Pb5S2Te3 (C2/m), Se incorporated on the Te sublattice (site 1 of 2), 1/9 substitution by r²SCAN -> substitutional energy -0.32 eV
molybdenum diphosphide (Cmc21), (100) face, film 4.7 angstroms in thickness by MS-PBEl -> density of states within about 0.2 eV of the Fermi energy 0.586 states/eV per atom
IrCo2Ga (F-43m), Au substituting for Co (next to 4 Co and 4 Ir), 1 in 16 by r²SCAN -> density of states within about 0.4 eV of the Fermi energy 0.611 states/eV per atom, DOS spin polarization near EF -51.55 %, cell spin magnetic moment 27.84 μB, maximum local spin moment 2.022 μB
MoMnCo2 (P4/mmm), Mg incorporated on the Mn sublattice, 1/8 substitution by r²SCAN (remark: doubtful) -> density of states within about 0.4 eV of the Fermi energy 0.715 states/eV per atom, DOS spin polarization near EF -1.64 %, cell spin magnetic moment 6.271 μB, maximum local spin moment 3.368 μB
Ti2RhN (R-3m), (11-20) face, film 5.8 angstroms in thickness by r²SCAN -> ⟨dNN⟩ 2.138 Å, vertical distance between the film's topmost and bottommost nuclei 4.361 Å, minimum nearest-neighbour distance 1.977 Å
InAl2B2As5 (Cm) by HISS -> calculated VBM–CBM gap 1.09 eV
AlAsSiS (P3m1), sheet, 3-layer slab by HSE06+D3 -> calculated smallest direct gap 1.784 eV
GdZnAsO (P4/nmm) by HSE06 -> net spin moment 1.75 Bohr magnetons per atom
La2GaSi3 (Fmmm) by PBEsol -> incompressibility 84 GPa
Co2NiCu3 (P3m1), (11-20) face, film 4.9 angstroms in thickness by vdW-DF-cx -> density of states within about 0.2 eV of the Fermi energy 1.016 states/eV per atom, maximum local spin moment 1.865 μB
CdSn4Se5 (I4), neutral Cd antisite on the Se site (next to 2 Cd and 4 Sn), 30-site supercell, all Δμ = 0 relative to the elemental phases by vdW-DF-cx (remark: doubtful: it includes the strain energy of another functional's geometry) -> formation enthalpy 2.22 eV
V2HfTa2C5 (R3m), Si incorporated on the C sublattice (next to 3 Hf and 3 Ta), 1/20 substitution by LDA (remark: doubtful: it includes the strain energy of another functional's geometry) -> substitutional energy 4.17 eV
CaCu2GeSe4 (I-42m) by LDA -> electron effective mass m* 0.11 mₑ
Mg4Rh2PtAu (R-3m), neutral Pt-site vacancy, 32-site supercell, all Δμ = 0 relative to the elemental phases by HSE06 (remark: doubtful: it includes the strain energy of another functional's geometry) -> formation enthalpy 2.35 eV
WPdNi2Ge2 (P4mm), neutral Pd antisite on the Ni site, cell size N_atoms = 24 by r²SCAN -> average outward relaxation of the first-neighbor shell around the defect 0.048 Å, largest displacement magnitude among host-lattice atoms 0.111 Å
PtPdTe4 (C2/m) by r²SCAN -> density of states within about 0.4 eV of the Fermi energy 0.412 states/eV per atom
LaGa6Al (P4/mmm), Tl incorporated on the Al sublattice, 1/4 substitution by HSE06 -> density of states within about 0.4 eV of the Fermi energy 0.288 states/eV per atom
MgCdZn3Te5 (Imm2), (100) surface, 8.8 Å film by r²SCAN -> CBM depth below vacuum 3.32 eV
CoNi2 (C2/c), (100) face, film 8.0 angstroms in thickness by HSE06 -> net spin moment 1.22 Bohr magnetons per atom
Pd5Ni (R32), (10-10) face, film 4.0 angstroms in thickness by HSE06 -> net spin moment 0.55 Bohr magnetons per atom
MoRh3Zn2 (P4/mmm) by LDA (VWN) -> density of states within about 0.2 eV of the Fermi energy 0.628 states/eV per atom
NiSnSb (R-3m) by HSE06 -> incompressibility 93 GPa
Au5Ag (Amm2), neutral Au-site vacancy (site 2 of 5), 36-atom supercell, Ag-rich conditions by HSE06 (remark: doubtful: it includes the strain energy of another functional's geometry) -> formation enthalpy 0.63 eV
ScPdAuCu (I-4m2), Ni substituting for Pd, 1 in 8 by optPBE-vdW (remark: doubtful: it includes the strain energy of another functional's geometry) -> substitutional energy 0.74 eV
Mo2PtPd6 (C2/m), (001) face, film 11.6 angstroms in thickness by PBEsol -> work function φ 4.97 eV
Zn5S2Te3 (I-4m2), (100) face, film 6.2 angstroms in thickness by HSE06 (remark: doubtful: the cells may differ in a second way, such as a distortion that only some of them made, so their differences needn't come from the stated change) -> calculated VBM–CBM gap 2.28 eV
CsKPtTe2 (Imm2) by PBEsol -> Debye temperature ΘD from the average sound velocity 112.8 K
YPd2Ga (Pnma), (100) surface, 10.9 Å film by r²SCAN -> density of states within about 0.2 eV of the Fermi energy 0.578 states/eV per atom
TiS3 (P21/m), Cu substituting for Ti, 1 in 8 by rVV10 (remark: doubtful: the moment doesn't fit the electron count, so bands are partly filled on this k-mesh) -> calculated widest band gap in the vicinity of the Fermi level 0.203 eV, calculated energy gap between occupied and unoccupied states 0.000 eV; vs measured: undoped TiS3 (P21/m): band gap = 1.0 eV
InSn3Se4 (P4/mmm), (110) surface, 14.8 Å film by LDA (remark: doubtful: it includes the strain energy of another functional's geometry) -> surface energy γ 0.34 J/m²
InSbSe3, sheet by HSE06 -> valence band maximum below the vacuum level 5.45 eV
W2MoVTe8 (P3m1), Bi incorporated on the Te sublattice (site 3 of 8), 1/24 substitution by SCAN+rVV10 -> cell spin magnetic moment 4 μB, maximum local spin moment 1.539 μB